Simulation summary

| Compound | Space group | System | experiment | Method | Remark | Result |
|---|---|---|---|---|---|---|
| orthorhombic Mo3NbSe8 | #25 | biaxially strained by -0.75% in the (001) plane | - | r2SCAN+D3(BJ) | - | a 3.319 angstrom; b-axis lattice constant 12.76 angstrom; c-axis lattice parameter 5.809 angstrom; ρ 6.832 g/cm^3; average nearest-neighbor distance 2.533 angstrom; distance from molybdenum to the closest atom in its first coordination shell 2.529 angstrom |
| tetragonal Ge2ZrTiO6 | #99 | - | - | LDA | - | V/N 13 Å³/atom |
| Mn2SeTe | P-6m2 | - | - | PBEsol | - | a 3.811 angstrom; c-axis lattice parameter 6.236 angstrom; ρ 6.701 g/cm^3; average nearest-neighbor distance 2.661 angstrom |
| trigonal AlGaInN3 | #156 | - | - | PBEsol | - | computed bandgap energy 0.8 eV |
| tetragonal AlGaScN3 | #107 | - | - | MS2 | - | V/N 10 Å³/atom |
| trigonal MoTiCaO6 | #149 | -2% strain applied along the [0001] axis | - | r²SCAN | - | ΔE vs. the undeformed cell 1.836 meV atom⁻¹; uniaxial stress σ (positive in tension) -1.996 GPa |
| YMo6S8 | R-3 | - | - | LDA | doubtful | density of electronic states g(E) within roughly 0.4 eV on either side of the Fermi level 0.275 states/eV per atom |
| monoclinic Mo6WTa | #6 | biaxially strained by -0.5% in the (001) plane | - | PBEsol | - | density of electronic states g(E) within roughly 0.2 eV on either side of the Fermi level 0.551 states/eV per atom; ΔE vs. the undeformed cell 1.200 meV atom⁻¹; mean in-plane stress (negative in compression) -2.202 GPa |
| rhombohedral GaBAsP | #160 | +1.5% strain applied along the [1-100] axis | - | HSE06@PBE | - | computed smallest direct gap 1.841 eV |
| MgSiO3 | R3c | -1.6% uniaxial strain along [1-100] | unstrained MgSiO3 (Pbca): volume = 10.40 Å³/atom (diffraction) | MACE-MPA-0 (machine-learned potential) | - | V/N 9 Å³/atom |
| rhombohedral NiCo3Si8 | #166 | - | - | PET-OMat-S (machine-learned potential) | - | V/N 13 Å³/atom |
| tetragonal VCuKN2 | #115 | biaxially strained by -1% in the (001) plane | - | r²SCAN | doubtful | near-EF spin polarization 91.26 %; largest local magnetic moment (spin contribution) 1.103 μB |